Calculated properties

Sb2MnFeO6 (R3, rhombohedral)
functional: revPBE
total magnetic moment per atom: 0.10 μ_B/atom

Sr2AlSbO6 (Fm-3m), +2.25% uniaxial strain along [110]
functional: LAK
atomic volume: 12.1 Å³/atom

Ga5AlP5As (Cm, monoclinic), (001) in-plane biaxial strain of +1%
functional: LDA
remark: doubtful
conduction-band effective mass: 0.25 m₀

rhombohedral Sb (R-3m), at 8 GPa
functional: r²SCAN
average electron speed at the Fermi level: 7.110 10⁵ m/s

Co3Ni3P2As4 (Cm, monoclinic)
functional: GGA-PBEsol
minimum first-shell distance around As: 2.254 angstrom
maximum distance from As to its first-shell neighbors: 2.468 angstrom

W4SeTe7 (P3m1, trigonal), (0001) in-plane biaxial strain of -1%
functional: rev-vdW-DF2
atomic volume: 24.4 Å³/atom

HfWN2 (P-6m2, hexagonal), [0001] axis strained uniaxially by -0.8%
functional: GGA-PBE
remark: without LO-TO splitting
highest Γ-point phonon frequency: 581 cm-1

MgCu2VO4 (P-6m2, hexagonal), (0001) in-plane biaxial strain of -0.5%
functional: GGA-PBE
atomic volume: 11.6 Å³/atom

1T-SnSe2 (P-3m1), -1.5% uniaxial strain along [1-100]
functional: PET-OMat-S+D3(BJ) (machine-learned potential)
energy difference ΔE with respect to the unstrained lattice: 1.658 meV per atom
tension-positive uniaxial stress: -1.413 GPa

InBNAs (P-6m2, hexagonal)
functional: PBE+D3(BJ)
atomic volume: 18.3 Å³/atom

InSbOF5 (C2/m, monoclinic)
functional: PW91
remark: doubtful
harmonic mean of the directional hole effective masses: 2.027 m₀

Nb3TiO8 (Cmmm, orthorhombic)
functional: MACE-MPA-0 (machine-learned potential)
compression modulus: 229 GPa

Mo2VReS8 (Pmm2, orthorhombic), (010) in-plane biaxial strain of +1%
functional: LDA
D(E) averaged from about 0.4 eV below to about 0.4 eV above EF: 0.360 states/eV per atom
energy difference ΔE with respect to the unstrained lattice: 2.294 meV per atom
average in-plane stress (tensile positive): 2.353 GPa

Ga4Al3N7 (R3m, rhombohedral)
functional: rSCAN
remark: doubtful: it includes the strain energy of another functional's geometry
ΔHf: -1.11 eV per atom

tetragonal KNbO3, [110] axis strained uniaxially by -1.5%
functional: HSE06
theoretical band gap: 2.94 eV

hexagonal K3Sb, pressurized to 1.5 GPa
functional: HSE06
theoretical band gap: 1.13 eV
observed: K3Sb (hexagonal, Na3As type, P63/mmc): band gap 1.1 eV (n-type)

Ta6NbC7 (R-3m, rhombohedral), (0001) in-plane biaxial strain of +2%
functional: SCAN
atomic volume: 11.3 Å³/atom

KLaSn2O6 (P4/mmm), at 5 GPa
functional: r²SCAN
ΔV/V0: -2.747 %

Pb4Sn3Te7 (C2/m, monoclinic), [100] axis strained uniaxially by +2%
functional: HSE06@PBE
theoretical smallest direct gap: 0.639 eV

InGaAs2 (P3m1, trigonal), lattice fixed to that of InGaSb2
functional: MS2
theoretical band gap: 0.00 eV
observed: Ga0.5In0.5As (alloy, F-43m): band gap 0.72 eV (polycrystal, 300 K, direct, n = 5e16 to 2.5e18 cm-3, photoconductivity)

rocksalt CsCl, [111] axis strained uniaxially by +0.5%
functional: GGA-PBEsol
⟨ε∞⟩: 2.498
polarization-averaged long-wavelength refractive index: 1.581
extraordinary minus ordinary refractive index: 0.000
observed: unstrained CsCl (B1, Fm-3m): refractive index 1.534 (at 589 nm, high-temperature form); unstrained CsCl (phase not stated): electronic permittivity 2.6 (square of refractive index, labelled sodium D line)

TiNb (Cmmm, orthorhombic), (010) in-plane biaxial strain of +2%
functional: GGA-PBE
lattice parameter a: 3.327 angstrom
b: 4.522 angstrom
unit-cell edge length c: 4.734 angstrom
density: 6.564 g cm⁻³
nearest-neighbor distance averaged over all atoms: 2.807 angstrom
minimum first-shell distance around Ti: 2.807 angstrom

TiAl (P4/nmm), -1% uniaxial strain along [100]
functional: MEAM (force field)
atomic volume: 16.8 Å³/atom

WGe2SiO8 (C2, monoclinic)
functional: HSE06@PBE
theoretical band gap: 2.74 eV

CoCuCr4O8 (F-43m), on the lattice of CoCuRh4O8
functional: RPBE
total magnetic moment per atom: 1.00 μ_B/atom

Nb2MoReSeS7, two-dimensional crystal, biaxial in-plane strain ε = +3%
functional: GGA-PBEsol
theoretical band gap: 0.00 eV

trigonal GeSb4Te7, (0001) in-plane biaxial strain of -2%
functional: rev-vdW-DF2
lattice parameter a: 4.224 angstrom
unit-cell edge length c: 24.12 angstrom
density: 6.472 g cm⁻³
nearest-neighbor distance averaged over all atoms: 3.012 angstrom
minimum first-shell distance around Sb: 3.004 angstrom
maximum distance from Sb to its first-shell neighbors: 3.179 angstrom
observed: unstrained GeSb4Te7 (hexagonal layered 12-layer stack, P-3m1): a = 4.24, c = 23.8 Å (powder X-ray diffraction); unstrained GeSb4Te7 (trigonal, P-3m1): density 6.503 g/cm³ (calculated from lattice parameters)

SrCaF4 (R-3m)
functional: HSE06@PBE
theoretical band gap: 9.15 eV

SrSi2 (P4132, cubic), (111) in-plane biaxial strain of -4.5%
functional: GGA-PBEsol
lowest q = 0 optical phonon frequency ν_opt (minus sign if imaginary): 50.91 cm-1

perovskite CsCaCl3
functional: PBE+D3
νH: 0.255
polycrystalline longitudinal sound velocity: 4.174 km s⁻¹
shear sound speed (polycrystalline): 2.393 km s⁻¹
Debye temperature derived from elastic moduli: 249.4 K

SrRuS3 (Pm-3m, cubic)
functional: GGA-PBE
total magnetic moment per atom: 0.53 μ_B/atom

TaW3CN3 (P3m1, trigonal)
functional: PET-OMat-S (machine-learned potential)
atomic volume: 10.6 Å³/atom